{"compound": "LaH₂Cl", "system": "neutral La-site vacancy (VLa) in a sheet, supercell of 72 atoms", "method": "HSE", "remark": "doubtful: the cell's symmetry or starting geometry may have kept it from a lower structure", "calculated widest gap near the Fermi level [eV]": 1.130, "calculated gap between filled and empty levels [eV]": 0.883}
{"compound": "ScYN₂", "space_group": "I4₁/amd, tetragonal", "system": "(110) surface plane, film thickness 16.6 Å", "method": "GGA-PBEsol", "ionization energy [eV]": 3.07}
{"compound": "Sc₅Ge₃", "space_group": "P6₃/mcm, hexagonal", "system": "In replacing Sc (InSc) (8-fold site), substitution level 1/20", "method": "r²SCAN", "substitution energy [eV]": 1.82}
{"compound": "Zn₂CsBO₃Cl₂", "space_group": "R32, rhombohedral", "method": "PBEsol+D3", "calculated widest gap near the Fermi level [eV]": 4.138, "calculated gap between filled and empty levels [eV]": 4.138}
{"compound": "CuNiPd₆", "space_group": "C2/m, monoclinic", "system": "neutral Pd-site vacancy (VPd) (next to 3 Cu, 1 Ni and 8 Pd), supercell of 32 atoms", "method": "r²SCAN", "remark": "doubtful", "net spin moment of the cell [μB]": 10.02}
{"compound": "Cu₂YMg", "space_group": "Fm-3m, cubic", "system": "(110) surface plane, film thickness 4.6 Å", "method": "HSE", "remark": "doubtful", "density of states within about 0.2 eV of the Fermi level [states/eV per atom]": 0.892}
{"compound": "Ir₆CrV", "space_group": "P-6m2, hexagonal", "system": "Co replacing Ir (Co_{Ir}) (site 2 of 2), substitution level 1/18", "method": "r²SCAN", "lattice constant a [Å]": 5.385, "lattice constant c [Å]": 4.285, "mean distance from the doped site to its 12 nearest neighbours [Å]": 2.649, "change in volume per atom [%]": -1.120}
{"compound": "La5Cu4P4O4Cl2", "space_group": "I4/mmm", "system": "neutral P-on-Cl antisite, 38-atom cell", "method": "GGA-PBEsol", "remark": "doubtful: a missing or small moment may come from starting with too little spin, or none", "density of states within about 0.4 eV of the Fermi level [states/eV per atom]": 0.369}
{"compound": "MgSc5Ir4", "space_group": "P4/mmm", "system": "(101) surface, 12.3 Å film", "method": "r2SCAN+SOC", "remark": "doubtful: it includes the strain energy of another functional's geometry", "surface energy [J/m2]": 2.14}
{"compound": "In4GaN5", "space_group": "I-4", "system": "C substituting for N (next to 4 In), 1 in 15", "method": "SevenNet-l3i5+D3(BJ) (machine-learned potential)", "substitution energy [eV]": 2.58}
{"compound": "Ca4La2As3O2", "space_group": "I4/mmm", "system": "(101) surface, 13.3 Å film", "method": "DFT-LDA", "density of states within about 0.2 eV of the Fermi level [states/eV per atom]": 0.354}
{"compound": "ScNi2Ge3", "space_group": "I4/mmm", "system": "(001) surface, 11.9 Å film", "method": "DFT-LDA", "density of states within about 0.2 eV of the Fermi level [states/eV per atom]": 0.748}
{"compound": "AgInTe2", "space_group": "I-42d", "system": "Bi substituting for In, 1 in 10", "method": "vdW-DF", "calculated widest gap near the Fermi level [eV]": 0.529, "calculated gap between filled and empty levels [eV]": 0.529, "measured": "undoped AgInTe2 (I-42d): band gap = 0.95 eV (photoconductivity)"}
{"compound": "GaPt₂La", "space_group": "P6₃/mmc, hexagonal", "method": "GGA-PBEsol", "calculated band gap [eV]": 0.00}
{"compound": "Ti₂Cd₂TlCs₃O₈", "space_group": "P-4, tetragonal", "method": "HSE", "onset of strong absorption (10 per μm) [eV]": 4.842, "reflectance at 589 nm [%]": 9.299, "refractive index at 589 nm": 1.877, "extinction coefficient at 589 nm": 0.000, "refractive index at 193 nm": 2.215, "extinction coefficient at 193 nm": 0.494}
{"compound": "Mg3Lu3Ir2Au", "space_group": "P-62m", "method": "PET-MAD-S 1.6 (machine-learned potential)", "shear modulus (Hill average) [GPa]": 33.23, "Young's modulus (Hill average) [GPa]": 89.13, "elastic constant C11 [GPa]": 130.5, "elastic constant C12 [GPa]": 61.61, "elastic constant C13 [GPa]": 85.92, "elastic constant C33 [GPa]": 114.9}
{"compound": "orthorhombic BeSiN₂", "system": "(100) surface plane, film thickness 7.5 Å", "method": "BEEF-vdW", "remark": "doubtful: it includes the strain energy of another functional's geometry", "surface energy [J/m2]": 2.47}
{"compound": "ZrMnLi₂Se₄", "space_group": "P2/m, monoclinic", "system": "neutral Mn-site vacancy (VMn), supercell of 32 atoms", "method": "GGA-PBEsol", "remark": "not the ground state", "density of states within about 0.4 eV of the Fermi level [states/eV per atom]": 0.233, "spin polarisation near the Fermi level [%]": 61.28, "net spin moment of the cell [μB]": 12.88, "largest spin moment on one atom [μB]": 3.907}
{"compound": "PtIr₈", "space_group": "I4/mmm, tetragonal", "system": "(101) surface plane, film thickness 6.9 Å", "method": "HSE", "calculated band gap [eV]": 0.00}
{"compound": "PdSe₂", "space_group": "Pa-3, cubic", "method": "optB88-vdW", "density of states within about 0.4 eV of the Fermi level [states/eV per atom]": 0.573}
{"compound": "ScBiO3", "space_group": "P21/c", "system": "(001) surface, 3.8 Å film", "method": "HISS", "calculated smallest direct gap [eV]": 5.837}
{"compound": "InAg", "space_group": "P2₁/m, monoclinic", "system": "(100) surface plane, film thickness 6.5 Å", "method": "GGA-PBEsol", "work function [eV]": 4.06}
{"compound": "Cd2Zn3Se2Te3", "space_group": "Cm", "system": "(010) surface, 4.3 Å film", "method": "PBEsol+D3", "calculated band gap [eV]": 2.46}
{"compound": "Bi₂ZnBa₂", "space_group": "Cmc2₁, orthorhombic", "system": "(100) surface plane, film thickness 9.7 Å", "method": "r²SCAN", "ionization energy [eV]": 3.54}